Computed values

CuAg2TeS3I [Cm] was studied in PBE+D3, where its mean atomic volume equals 24.4 A^3/atom.

Li2PdO2 [Immm] was studied in PBE, where its mean atomic volume equals 10.6 A^3/atom. Experimentally, Li2PdO2 (Immm) has a volume of 10.41 Å³/atom (diffraction).

ordered Ge0.5Si2.5N4 [I-4] (+3% biaxial strain in the (001) plane) was studied in PBEsol, where its mean atomic volume equals 10.1 A^3/atom.

Within AM05, ordered ZnS0.75Se0.25 [P3m1] (+1.5% biaxial strain in the (0001) plane) is found to have a mean atomic volume of 20.9 A^3/atom.

Ba2ZnBiSb [Ima2] was studied in PBE, where its mean atomic volume equals 37.8 A^3/atom.

Within PBE+D2, strontium dihydride [Fm-3m] is found to have a mean atomic volume of 16.3 A^3/atom. In the lab, SrH2 (Pnma) shows a volume of 14.93 Å³/atom (293 K, diffraction).

HfTi2TaO8 [Pm] was studied in MACE-MPA-0 (machine-learned potential), where its mean atomic volume equals 11.7 A^3/atom.

SrYGaO4 [I4mm] was studied in PET-MAD-S 1.6 (machine-learned potential), where its mean atomic volume equals 12.5 A^3/atom.